Calculated properties

At the phonons alone in r2SCAN, at 300 K level, B2 YRh (Pm-3m) shows an electronic mean free path ℓ at room temperature from r²SCAN, with any spin–orbit coupling correction included of 28.4 nm and an intrinsic (phonon-limited) resistivity ρ at room temperature of 5.92 micro-ohm cm.
According to r2SCAN, Sc6Ni2Si (P-62m) has a second-highest principal plasma energy divided by the highest of 1, a fraction of incident solar radiation absorbed by a flat surface of 45 %, a luminous transmittance in daylight (10 nm film) of 31 %, a plasmonic quality factor −ε<sub>1</sub>/ε<sub>2</sub> at 633 nm of 0.00, a R at 633 nm of 48 % and a reflectance contrast between polarisations at 633 nm of 8 points.
According to HSE06, BeZnSe<sub>2</sub> (P-4m2) (temperature: 300) has a largest principal value of the lattice thermal conductivity tensor at room temperature (HSE06, phonon BTE) of 24.97 W m-1 K-1, an average lattice thermal conductivity without isotope scattering at room temperature from the Boltzmann transport equation using HSE06 of 25.28 W m-1 K-1, a relative weight of the four-phonon channel in the scattering of phonons that carry heat, from HSE06-based Boltzmann transport at room temperature of 8.4 %, a cutoff MFP giving half of the total lattice thermal conductivity at room temperature by the BTE with the HSE06 hybrid functional of 116.5 nm, a κ<sub>lat</sub> (a axis, 300 K, HSE06 BTE) of 24.97 W m-1 K-1 and a b-axis lattice thermal conductivity at room temperature (HSE06, phonon BTE) of 24.97 W m-1 K-1.
According to HSE06, K2LiInAs2 (Cmce) has a computed E<sub>g</sub> (direct) of 1.37 eV.
According to r2SCAN+U, pyrochlore Y2Ge2O7 (Fd-3m) has an optical permittivity ε<sub>opt</sub> of 4.08, a wavenumber of the lowest optical phonon at the Γ point of 84 cm-1, a highest zone-centre phonon wavenumber with the longitudinal-optical (LO) correction of 753 cm-1, a greatest of the three principal refractive indices of 2.02 and an average frequency of the IR-active modes of 235 cm-1.
According to r2SCAN, FeTcDy (Imma) has a heat of formation of -0.11 eV atom⁻¹.
According to r2SCAN, intrinsic part, bands filled at 300 K, AlTa<sub>2</sub>C MAX phase (P6<sub>3</sub>/mmc) has an unconventional spin Hall conductivity (r²SCAN, spin polarisation along the spin flow) of 91 ħ/e S/cm and a r2SCAN SHC of -429 ħ/e S/cm.
According to r2SCAN, Cu<sub>2</sub>PtSc<sub>3</sub> (P-3m1) has a shear modulus of 47 GPa and an elastic modulus (E) of 124 GPa.
At the HSE06 level, alpha-Li<sub>2</sub>O (temperature: 300) shows a BTE-predicted c-direction phonon thermal conductivity κ<sub>ph</sub> at room temperature in HSE06 of 20.72 W m-1 K-1.
At the r2SCAN+rVV10 level, the (100) face of FeBiO (P2/c) shows a surface formation energy of 0.50 J/m².
According to r2SCAN, of the electrons alone, at long wavelengths, ordered PtSe<sub>0.25</sub>S<sub>0.75</sub> (P-4m2) has an optical anisotropy Δn of 0.780 and a refractive index n of 3.631.
According to r2SCAN, Y<sub>2</sub>AsO (R-3m) has a lowest principal plasma energy of 3.73 eV, a second-highest principal plasma energy divided by the highest of 0.75, a fraction of incident solar radiation absorbed by a flat surface of 57 %, a luminous transmittance in daylight (200 nm film) of 0.00 %, a plasmonic quality factor −ε<sub>1</sub>/ε<sub>2</sub> at 555 nm of 0.00 and a R at 555 nm of 29 %.
At the r2SCAN+rVV10 level, Sb<sub>16</sub>Se<sub>3</sub> (R-3m) shows a cell volume per atom of 29.8 Å³ per atom.
At the r2SCAN level, TmNi6Ge6 (Immm) shows a heat of formation of -0.37 eV atom⁻¹.
At the HSE06+D3 level, Ge<sub>3</sub>Sb<sub>2</sub>O<sub>9</sub> (P6<sub>3</sub>/m) shows a cell volume per atom of 14.7 Å³ per atom. Experimentally, Ge3Sb2O9 (P63/m) has a volume of 14.83 Å³/atom (diffraction).
According to full matrix elements in PBEsol, on HSE06's bands, GaSiO<sub>3</sub> (P-31m) has an electron mobility μ<sub>e</sub> (full matrix elements) of 170 cm² V⁻¹ s⁻¹.
At the r2SCAN level, Ga<sub>3</sub>Ra<sub>3</sub>N<sub>5</sub> (C2/c) shows a heat of formation of -0.58 eV atom⁻¹.
According to HSE06, scheelite-type SrMoO4 (I41/a) has a computed E<sub>g</sub> (direct) of 5.25 eV and a computed band gap with SOC of 5.24 eV.
At the Boltzmann equation in r2SCAN+rVV10 level, Sb<sub>2</sub>TeSe<sub>2</sub> (R-3m) shows a mean relative phonon linewidth at room temperature (BTE, r2SCAN) of 26.06 %.
At the G0W0 from r2SCAN (with r2SCAN's spin-orbit coupling added) level, ZnCl2 (I-42d) shows a computed spin-orbit-corrected G0W0 minimum direct gap of 6.86 eV and a computed minimum direct gap minus fundamental gap from G0W0 with spin-orbit coupling of 0.00 eV.
According to r2SCAN+rVV10, wurtzite CdTe (P63mc) has a max. principal κ<sub>L</sub> (300 K, BTE, r2SCAN) of 4.10 W m-1 K-1.
According to HSEsol, ordered Cd<sub>0.75</sub>Zn<sub>0.25</sub>S (P-43m) has a heat of formation of -0.80 eV atom⁻¹.
At the anisotropic Eliashberg theory in r2SCAN level, FeB-type HfSi shows an anisotropic Eliashberg T<sub>c</sub> (r2SCAN) of 0.0 K.
According to r2SCAN+U, Gd3YV4O16 (C222) (remark: without scattering by spins) has a lattice thermal conductivity along the a axis at room temperature from the Boltzmann transport equation with r2SCAN+U of 7.39 W m-1 K-1, a lattice thermal conductivity along the b axis at room temperature (BTE, r2SCAN+U) of 6.05 W m-1 K-1, a c-axis lattice thermal conductivity at room temperature from the Boltzmann transport equation with r2SCAN+U of 5.89 W m-1 K-1, a largest eigenvalue of κ<sub>lat</sub> (r2SCAN+U, phonon BTE, T = 300 K) of 7.39 W m-1 K-1 and an average κ<sub>L</sub> at room temperature without isotope scattering (r2SCAN+U, phonon BTE) of 6.46 W m-1 K-1.
According to r2SCAN, the (100) face of NiPr<sub>2</sub> (C2/m) (no spin) has a work function of 2.94 eV.
At the r2SCAN level, SrCu2O2 (I41/amd) shows a max. principal κ<sub>L</sub> (300 K, BTE, r2SCAN) of 2.66 W m-1 K-1.
According to r2SCAN, the (0001) surface of Na2Mg(CO3)2 (R-3) has a surface formation energy of 0.34 J/m².
At the r2SCAN level, Cd<sub>2</sub>OSe (I-42d) shows a computed bandgap of 0.29 eV.
According to Boltzmann equation in r2SCAN, chalcopyrite MgSiAs<sub>2</sub> (I-42d) has an off-diagonal fraction κ<sub>OD</sub>/κ<sub>L</sub> at room temperature (BTE, r2SCAN) of 1.00 %, a highest-to-lowest directional ratio of lattice thermal conductivity κ<sub>l</sub> at room temperature obtained by solving the BTE with r2SCAN force constants of 1.01, a lowest directional κ<sub>L</sub> at room temperature (r2SCAN, phonon BTE) of 21.06 W m-1 K-1, a mean relative phonon linewidth at room temperature (BTE, r2SCAN) of 0.50 % and a directionally averaged lattice contribution to the thermal conductivity at room temperature (DFT, r2SCAN) of 21.2 W m-1 K-1.
According to r2SCAN+U, monoclinic MnBiO<sub>3</sub> (C2/c) has a compression modulus of 105 GPa.
At the strained cells' stresses (r2SCAN+rVV10) level, In<sub>2</sub>MgGeN<sub>4</sub> (Pmn2<sub>1</sub>) (temperature: 300, bands: hse06, carriers: holes, doping: 19) shows an input longitudinal modulus for the AMSET calculation of 246 GPa.
At the r2SCAN+rVV10 level, μ-phase Ni<sub>7</sub>Ta<sub>6</sub> shows a ρ<sub>calc</sub> of 14.15 g/cm³, an E<sub>coh</sub> of 6.76 eV atom⁻¹ and a N(E<sub>F</sub>) of 0.77 per eV per atom.